Calculated properties

formula	symmetry	case	theory	result	experiment
NiCo	Pm-3m	-	PBEsol	density of states N(E) averaged over approximately EF ± 0.2 eV 1.799 states/eV per atom; average vF 2.200 10⁵ m/s; spin polarisation in the vicinity of the Fermi level -78.61 %; largest on-site spin moment 1.717 Bohr magnetons	NiCo (alloy, Fm-3m): ordered moment = 1.8 μB (for Co, neutron diffuse scattering)
HfZrCN	P-6m2, hexagonal	-	BLYP	density of states N(E) averaged over approximately EF ± 0.2 eV 0.249 states/eV per atom	-
LaPtP	P63/mmc, hexagonal	keeping the LaPtAs lattice	PBEsol	density of states N(E) averaged over approximately EF ± 0.2 eV 0.307 states/eV per atom; intraband plasma frequency ωp (isotropic average) 1.868 eV; basal-plane Drude plasma energy ħω_p 2.144 eV; intraband plasma energy for polarisation parallel to the c axis 1.129 eV; direction-averaged ρλ 57.57 10⁻¹⁶ Ω m²; (ρλ)_ab 45.59 10⁻¹⁶ Ω m²	-
Rh2Ge	P-62m	-	HSE06	density of states N(E) averaged over approximately EF ± 0.2 eV 0.554 states/eV per atom	-
NiAg2	I4/mmm, tetragonal	-	HSE06	density of states N(E) averaged over approximately EF ± 0.2 eV 0.410 states/eV per atom; average vF 6.928 10⁵ m/s; VRH shear modulus G 29.16 GPa; Hill Young's modulus EH 80.55 GPa; C11 147.2 GPa; C12 82.61 GPa	-
HfPdAgSn	F-43m	-	LDA	density of states N(E) averaged over approximately EF ± 0.2 eV 0.345 states/eV per atom; average vF 6.939 10⁵ m/s	-
TiRuRhSn	F-43m, cubic	-	LDA	density of states N(E) averaged over approximately EF ± 0.2 eV 1.195 states/eV per atom; average vF 1.936 10⁵ m/s	-
Rh2Ni2Mg3In	Fmmm, orthorhombic	+3% (100) biaxial strain	r2SCAN	density of states N(E) averaged over approximately EF ± 0.2 eV 0.264 states/eV per atom; strain energy 15.02 meV atom⁻¹; direction-averaged in-plane stress σip (positive for tension) 5.452 GPa	-
La2MgCd	P4/mmm, tetragonal	-	TM	density of states N(E) averaged over approximately EF ± 0.2 eV 1.104 states/eV per atom; average vF 2.871 10⁵ m/s	-
HfTiAu2	P4mm	-	mBEEF	density of states N(E) averaged over approximately EF ± 0.2 eV 0.490 states/eV per atom; average vF 4.595 10⁵ m/s	-
hafnium digermanide	Fddd, orthorhombic	-	r2SCAN	density of states N(E) averaged over approximately EF ± 0.2 eV 0.306 states/eV per atom	-
zirconium monosulfide	P4/nmm, tetragonal	-	r2SCAN	density of states N(E) averaged over approximately EF ± 0.2 eV 0.654 states/eV per atom	-
PdNi2Al3	P4/mmm, tetragonal	-	HSE06	density of states N(E) averaged over approximately EF ± 0.2 eV 0.295 states/eV per atom	-
rock-salt indium arsenide	Fm-3m, cubic	uniaxial strain ε = -3% along [110]	OFR2	density of states N(E) averaged over approximately EF ± 0.2 eV 0.542 states/eV per atom; average vF 7.913 10⁵ m/s; longitudinal stress in uniaxial tension (+) or compression (−) -2.624 GPa	-
Ti2Cu2C	R-3m, rhombohedral	keeping the Ti2Au2C lattice	BLYP	density of states N(E) averaged over approximately EF ± 0.2 eV 0.609 states/eV per atom	-
Hf4SnC2Se	P-6m2	-	TPSS	density of states N(E) averaged over approximately EF ± 0.2 eV 0.323 states/eV per atom	-
Ti3Si	I4/mmm	-	PBEsol	density of states N(E) averaged over approximately EF ± 0.2 eV 0.938 states/eV per atom; average vF 2.557 10⁵ m/s; intraband plasma frequency ωp (isotropic average) 3.673 eV; basal-plane Drude plasma energy ħω_p 3.886 eV; intraband plasma energy for polarisation parallel to the c axis 3.205 eV; direction-averaged ρλ 12.16 10⁻¹⁶ Ω m²	-
Pb2Fe2OS2F2	I4/mmm, tetragonal	-3% biaxial strain in (001), no Poisson relaxation	LDA	density of states N(E) averaged over approximately EF ± 0.2 eV 0.639 states/eV per atom; spin polarisation in the vicinity of the Fermi level -29.51 %; largest on-site spin moment 2.803 Bohr magnetons	-
HfTi2ZrN4	P3m1, trigonal	-	PBEsol	density of states N(E) averaged over approximately EF ± 0.2 eV 0.331 states/eV per atom; VRH shear modulus G 149.0 GPa; Hill Young's modulus EH 378.7 GPa; C11 527.1 GPa; C12 148.8 GPa; C13 134.7 GPa	-
Zr2Ti2BiSb	I4mm	-	LDA	density of states N(E) averaged over approximately EF ± 0.2 eV 0.628 states/eV per atom	-
W4Pt	R-3m	-	r²SCAN+SOC	density of states N(E) averaged over approximately EF ± 0.2 eV 0.880 states/eV per atom	-
ScTiV2P2	I4mm, tetragonal	-	r2SCAN	density of states N(E) averaged over approximately EF ± 0.2 eV 0.368 states/eV per atom	-
cubic zirconium nitride	-	-2.4% biaxial strain in (111), no Poisson relaxation	HSE06	density of states N(E) averaged over approximately EF ± 0.2 eV 0.265 states/eV per atom; average vF 12.13 10⁵ m/s; strain energy 27.53 meV atom⁻¹; direction-averaged in-plane stress σip (positive for tension) -16.57 GPa	-
Ta4Pd	Fmmm	-	r²SCAN+rVV10	density of states N(E) averaged over approximately EF ± 0.2 eV 0.951 states/eV per atom	-